alpha′-Ag3In, -1% axial strain in the [111] direction; r2SCAN (remark: doubtful: the k-mesh, or the interpolation on it, may be too coarse); V/N: 18.3 Å³ per atom; vs experimental value: unstrained Ag3In (Pm-3m): volume = 17.79 Å³/atom (diffraction)
triclinic TaSbAs (#1); PBEsol; V/N: 19.9 Å³ per atom